formula & space group & functional & V/N [Å³/atom] & experiment \\
\hline
rhombohedral aluminum carbide & R-3m & r2SCAN+rVV10 & 11 & volume 11.42 Å³/atom (diffraction) \\
triclinic Sr3Y2Sb4 & P1 & r²SCAN & 33 & - \\
Ag3ScGeO5 & P2/c & r²SCAN & 13 & - \\
monoclinic GeSiSe4 & P21/c & r2SCAN+rVV10 & 27 & - \\
tetragonal SrTa3O4 & I4/mcm & r²SCAN & 14 & - \\
Cd2BeO3 & C2/c & r²SCAN & 13 & - \\
monoclinic CuNi2PtO5 & P2/m & r2SCAN+U & 11 & - \\
tetragonal Ti2PN & P4/nmm & r2SCAN+rVV10 & 13 & - \\
ZnScGaZrN4 & Pc & r²SCAN & 13 & - \\
orthorhombic SnNbF6 & Cmce & r2SCAN+rVV10 & 13 & - \\
tetragonal VWO5 & P4/n & r2SCAN+U+rVV10 & 13 & - \\
orthorhombic Sn3Si & P2221 & r²SCAN & 31 & - \\